DFT results

formula & symmetry & system & method & result & experiment \\
\hline
ZnSe & R3m & neutral Se vacancy (site 2 of 4), 32-atom cell & DFT-HSE06 & computed widest gap in the density of states around EF 2.145 eV; computed electronic gap between occupied and empty levels 2.145 eV & undoped ZnSe (zincblende, F-43m): band gap = 2.71 eV (300 K) \\
delafossite ScCuO2 & R-3m, No. 166 & Al dopant on a Sc site, 1 out of 7 & GW (G0W0 from r2SCAN) & computed widest gap in the density of states around EF 3.381 eV; computed electronic gap between occupied and empty levels 3.381 eV & undoped ScCuO2 (3-layer polytype, R-3m): optical gap = 3.88 eV (powder, UV-vis absorption spectra) \\
Cd2Hg3Zn2Te7 & Cm & Bi substituting for Te (site 3 of 7), 1 in 21 & DFT-HSE06 & computed widest gap in the density of states around EF 0.555 eV; computed electronic gap between occupied and empty levels 0.000 eV & - \\
PbZnSeTe & - & In dopant on a Pb site in a sheet, 1 out of 9 & DFT-HSE06 & computed widest gap in the density of states around EF 0.839 eV; computed electronic gap between occupied and empty levels 0.710 eV; net μ_spin per cell 1 μB; max. atomic spin moment ms 0.168 μB & - \\
Ag2SnSe3 & Fdd2, No. 43 & - & MS-PBEl & computed widest gap in the density of states around EF 0.460 eV & Ag2SnSe3 (phase not stated): band gap = 0.81 eV (293 K, photoelectric gap, photoconductivity) \\
NaAgCl6 & P-1, No. 2 & neutral vacancy on the Cl sublattice (3-fold site), calculated in a cell of 32 atoms & r2SCAN+D3(BJ) & computed widest gap in the density of states around EF 1.607 eV; computed electronic gap between occupied and empty levels 0.571 eV & - \\
Y2ScN3 & Immm & Se substituting for N (site 2 of 2), 16.7% Se & DFT-PBEsol & computed widest gap in the density of states around EF 0.217 eV; computed electronic gap between occupied and empty levels 0.000 eV & - \\
Cd2SnSi2O8 & C2/m, No. 12 & - & DFT-HSE06 & computed widest gap in the density of states around EF 2.760 eV; computed electronic gap between occupied and empty levels 2.760 eV & - \\
Cr2TiO4 & C2/c, No. 15 & Ga dopant on a Ti site, 1 out of 4 & DFT-HSE06 & computed widest gap in the density of states around EF 1.446 eV; computed electronic gap between occupied and empty levels 0.000 eV & - \\
InAl3As4 & P3m1 & - & AM05 & computed widest gap in the density of states around EF 1.117 eV; computed electronic gap between occupied and empty levels 1.117 eV & - \\
Cu2CdGeS4 & I-42m, No. 121 & B dopant on a Ge site, 1 out of 4 & DFT-r2SCAN & computed widest gap in the density of states around EF 1.029 eV; computed electronic gap between occupied and empty levels 0.000 eV & undoped Cu2CdGeS4 (orthorhombic, Pmn21): band gap = 2.05 eV \\
scheelite-type BaWO4 & I4_1/a, No. 88 & In dopant on a W site, 1 out of 8 & DD-r2SCANH & computed widest gap in the density of states around EF 3.174 eV; computed electronic gap between occupied and empty levels 1.332 eV; net μ_spin per cell 3 μB; max. atomic spin moment ms 0.615 μB & - \\